## Zr3Pt4As4 (I-42m)
PET-OMAD-S (machine-learned potential) results
B0: 112 GPa

## ScGa2AlN4 (P2/m)
HSE06 results
calculated smallest direct gap: 3.328 eV

## V2Ni5Pd (I4/mmm)
PET-OMat-S (machine-learned potential) results
E_form: -0.15 eV per atom

## In2AlP2As (I-4m2), biaxially strained by +1.6% in the (001) plane, cell otherwise fixed
MN15-L results
calculated smallest direct gap: 1.471 eV

## CaSc2AlO (P4/mmm)
r2SCAN results
volume: 18.3 A^3/atom

## C54 RuAl2, uniaxial strain ε = -0.75% along [010]
LDA results
volume: 13.3 A^3/atom

## KBiSTe (R3m)
vdW-DF3-opt2 results
E_form: -0.77 eV per atom

## Ba2Mg2SeS3 (Pmm2)
PBEsol results
hole effective mass (harmonic mean over directions): 0.578 m_e
arithmetic mean of the Voigt and Reuss shear moduli: 25.77 GPa
isotropic Young's modulus in the Voigt–Reuss–Hill (VRH) scheme: 66.14 GPa
highest phonon frequency at q = 0 for the cell used in the calculation: 342.8 cm⁻¹
mixing enthalpy with respect to Pmmn BaMgS2 and Pmmn BaMgSe2: -10.71 meV atom⁻¹
Poisson's ratio (Voigt–Reuss–Hill average): 0.283

## L12 Fe3Ga (Pm-3m), +4.5% shear strain between [001] and [110]
r2SCAN+rVV10 results
electronic density of states near the Fermi level (within about 0.2 eV): 0.408 states/eV per atom
Fermi-surface average of vF: 3.470 10⁵ m/s
spin polarization near the Fermi level: -44.53 %
maximum atom-resolved spin moment: 2.550 Bohr magnetons
ΔE vs. the undeformed cell: 10.28 meV atom⁻¹
shear stress component: 6.105 GPa
expt.: unstrained Fe3Ga (Fm-3m): ordered moment 1.7 μB (for Fe)

## YLuZnIn (I4/mmm)
HSE06 results
B0: 64 GPa

## Pb2Cd2SSe3 (Pm)
r2SCAN results
volume: 25.3 A^3/atom

## Ni2AuSn2 (P3m1)
mBEEF results
electronic density of states near the Fermi level (within about 0.2 eV): 0.383 states/eV per atom

## PtZnAu2 (I4/mmm)
r2SCAN+rVV10+SOC results
remark: doubtful: it includes the strain energy of another functional's geometry
mixing enthalpy with respect to P4/mmm PtAu3 and P4/mmm PtZn3: -149.5 meV atom⁻¹

## MgPb3Sn2Se6 (P3m1)
r2SCANh results
remark: doubtful
calculated smallest direct gap: 0.560 eV

## Mg2Ga (P63/mmc)
PBEsol results
E_form: -0.06 eV per atom
expt.: Mg2Ga (P-62c): formation enthalpy -35.1 kJ/mol (referred to solid Mg and solid Ga)

## Cu2ZnGeTe2S2 (Fmm2)
LDA results
calculated bandgap: 0.00 eV

## MgCdZn5Se7 (R3m)
PBEsol+U results
volume: 23.1 A^3/atom

## ScGaF6 (R-3)
PET-MAD-S 1.6 (machine-learned potential) results
volume: 13.3 A^3/atom

## AgMg2GaTe4 (I-42m)
r2SCAN results
remark: doubtful
direction-averaged lattice contribution to the thermal conductivity at 300 K: 2.848 W m⁻¹ K⁻¹
κL,c(300 K): 2.831 W m⁻¹ K⁻¹

## AlCu (Cm)
r2SCAN results
intrinsic resistivity at 300 K: 8.4 μΩ·cm
expt.: AlCu (body-centered orthorhombic): resistivity 11.4 μΩ cm

## Ba4SeS2Te (Pmmm)
N12 results
volume: 35.7 A^3/atom

## Li6AsO5I (F-43m)
r2SCAN results
E_form: -1.95 eV per atom

## barium metavanadate (C2/m)
SCAN0 results
calculated bandgap: 5.43 eV

## Ba3SrHf2S8 (C2)
PET-OMat-S (machine-learned potential) results
minimum optical phonon frequency ω_min at the Γ point (imaginary modes negative): 45.93 cm⁻¹

## Cd2SnSe2S2 (Fmm2)
PET-OMat-S (machine-learned potential) results
arithmetic mean of the Voigt and Reuss shear moduli: 13.13 GPa
isotropic Young's modulus in the Voigt–Reuss–Hill (VRH) scheme: 33.35 GPa
highest phonon frequency at q = 0 for the cell used in the calculation: 319.1 cm⁻¹
mixing enthalpy with respect to I-42m Cd2SnSe4 and I-42m Cd2SnS4: 1.077 meV atom⁻¹
Poisson's ratio (Voigt–Reuss–Hill average): 0.270
longitudinal wave velocity of the polycrystalline aggregate: 3.023 km/s

## Sr2Ca4P3At3 (C2/m)
r2SCAN+D3(BJ) results
calculated bandgap: 2.08 eV

## Pt2InF8 (C2/m), (010)-plane biaxial strain: +1%
PBEsol results
electronic density of states near the Fermi level (within about 0.4 eV): 0.259 states/eV per atom

## InGa4As2Sb3 (Imm2), (001)-plane biaxial strain: -1%
MACE-MPA-0+D3(BJ) (machine-learned potential) results
minimum optical phonon frequency ω_min at the Γ point (imaginary modes negative): 39.58 cm⁻¹

## Ba2HFBr2 (P-4m2)
PBEsol results
minimum optical phonon frequency ω_min at the Γ point (imaginary modes negative): 73.23 cm⁻¹
average high-frequency dielectric constant: 3.782
mean long-wavelength refractive index: 1.945
birefringence Δn (ne − no): -0.004

## In2Ga5P3As4 (R3m)
r2SCAN+D4 results
remark: doubtful: it includes the strain energy of another functional's geometry
E_form: -0.42 eV per atom

## LiCu2Rh3S6 (R-3)
HSE06 results
remark: doubtful: the cell and its end members may not have kept one structure
mixing enthalpy with respect to P-3m1 LiRhS2 and P-3m1 CuRhS2: -0.580 meV atom⁻¹

## NaLi2Sb (Amm2)
LDA results
remark: doubtful
hole effective mass (harmonic mean over directions): 0.457 m_e